Calculated properties

formula	symmetry	system	functional	remark	result	experimental value
AlC₃Ta₄	P6₃/mmc	-	r²SCAN0	-	single-crystal elastic constant C33 393 GPa; single-crystal elastic constant C44 198 GPa; single-crystal elastic constant C66 152 GPa	-
NbIr	P4/mmm	-	revPBE+D3	-	volume 15.3 Å³/atom	volume 15.67 Å³/atom (diffraction)
AgAlTe2	I-42d	-	BEEF-vdW	-	lattice parameter a 6.491 Å; length of lattice vector c 12.226 Å	a = 6.309, c = 11.85 Å (chalcopyrite, 298 K)
HoPO4	I41/amd	-	rVV10	-	formation energy per atom -3.16 eV per atom	formation enthalpy -1972 kJ/mol (powder, 298.15 K, oxide-melt solution calorimetry)
Rb2In2(Te4O10)(TeO3)2	P-1	-	LAK	-	lattice parameter a 5.842 Å; b-axis length 7.667 Å; length of lattice vector c 11.320 Å; lattice angle α 79.95 °; unit-cell angle β 89.36 °; angle between the a and b axes 70.74 °	-
rock-salt HfN	Fm-3m	-	B3LYP	-	ΘD 490 K	Debye temperature 291 K (NaCl type, 298 K, diffraction, X-ray Debye-Waller factors)
BCMo₂	Cmcm	-	r2SCAN	-	formation energy per atom -0.28 eV per atom	-
scheelite-type BaMoO₄	I4₁/a	-	BLYP	-	lattice parameter a 5.729 Å; length of lattice vector c 13.123 Å	a = 5.581, c = 12.819 Å (tetragonal, ball-milled 30 min at 850 rpm, 27 nm crystallites, powder XRD)
L21 Co₂FeGa	-	-	revTPSS	-	formation energy per atom -0.29 eV per atom	formation enthalpy -103 kJ/mol (give or take 0.027, at 298 K, by direct synthesis calorimetry)
C16 Zr2Ni	I4/mcm	-	PBEsol, Reuss's bound at 300 K, on the crystal relaxed again in that	-	bulk modulus B0 124 GPa	bulk modulus 119 GPa (CuAl2 type (C16), extrapolated to 0 K)
CeOs₄P₁₂	Im3̄	-	rev-vdW-DF2	-	magnetic moment 0.00 Bohr magnetons per atom	-
AlB2-type B₂Cr	-	-	HSE06	-	volume 7.9 Å³/atom	volume 7.82 Å³/atom (diffraction)
gadolinium orthoferrite (FeGdO₃)	-	-	B3LYP	-	lattice parameter a 5.665 Å; b-axis length 7.738 Å; length of lattice vector c 5.389 Å	a = 5.609, b = 7.669, c = 5.349 Å (diffraction, on the paper's own axes)
marcasite-type RuSb₂	-	-	PBE+D3	-	calculated band gap Eg 0.00 eV	band gap 0.33 eV (electrical transport)
tetragonal BiOBr	P4/nmm	-	RPBE	it relaxed far from the starting structure; the highest polar mode's	TO phonon frequency at Γ 460 1/cm	-
BiIO₄	Pca2₁	-	HSE06	-	lattice parameter a 5.663 Å; b-axis length 11.152 Å; length of lattice vector c 5.748 Å	a = 5.658, b = 11.039, c = 5.748 Å (296 K, diffraction, on the paper's own axes)
orthorhombic GeS₂	Fdd2	-	r²SCAN0	-	calculated direct band gap 4.67 eV	-
ClFeO	Pmmn	-	HSE06	-	Fe spin moment 3.94 μB	-
alpha-Si₃Ta₅	I4/mcm	-	LDA	-	volume 15.3 Å³/atom	volume 15.76 Å³/atom (diffraction)
C₂SiTi₃	P6₃/mmc	-	RPBE	-	single-crystal elastic constant C33 336 GPa; single-crystal elastic constant C44 142 GPa; single-crystal elastic constant C66 132 GPa	-
AuCl₄Rb	C2/c	on the r2SCAN+rVV10 structure	PBE0	-	calculated band gap Eg 3.93 eV	optical gap 2.37 eV (layered ABX4 type, monoclinic, powder absorption spectroscopy)
orthorhombic YFeO3	Pnma	-	PBEsol	-	calculated band gap Eg 0.37 eV	band gap 2.6 eV
LiO₄PZn	Cc	-	PBE0	-	volume 12.1 Å³/atom	volume 11.97 Å³/atom (diffraction)
rhombohedral BiFeO3	R3c	-	r²SCAN0	-	Fe spin moment 4.01 μB	ordered moment 3.8 μB (for Fe, approximate)